When ZrWCS [P-6m2] is calculated with PBEsol, the mean density of states in a window of roughly ±0.4 eV centred on EF is 0.427 states/eV per atom.
We ran PBE on MgCNi3 [Pm-3m] and found that its highest spin magnetic moment among all atomic sites is 0.000 μ_B.
We ran PBEsol+D3 on the (110) surface of rock-salt MgSe [Fm-3m] (7.8 Å film) and found that its IP is 5.03 eV.
When a (001)-oriented intermetallic PtSn4 surface [Ccce] (film 9.6 angstroms in thickness) is calculated with PBE, the work function φ is 4.32 eV. In experiments on PtSn4 (orthorhombic PtSn4, Ccce), the work function is 4.7 eV (film, (010) face, photoemission secondary electron cut-off).
We ran r²SCAN on a (100)-oriented intermetallic TiMo surface [Cmmm] (film 11.1 angstroms in thickness) (remark: doubtful: it includes the strain energy of another functional's geometry) and found that its E_surf is 2.64 J/m^2.
We ran PBE0@PBE on a (001)-oriented rock-salt AgCl surface (film 5.6 angstroms in thickness) and found that its theoretical minimum vertical band gap is 4.642 eV. Measurements on bulk AgCl (Fm-3m) find a smallest direct gap of 5.15 eV.
We ran LDA on the (001) surface of alpha-cristobalite SiO2 [P41212] (8.9 Å film) (remark: doubtful: it includes the strain energy of another functional's geometry) and found that its E_surf is 2.17 J/m^2. When SiO2 (amorphous, fused silica) is measured, the mean surface energy is 0.3 J/m² (approximate, solid-vapour).
We ran PBEsol on the (11-20) surface of Al2NP [P3m1] (5.2 Å film) and found that its E_surf is 0.81 J/m^2.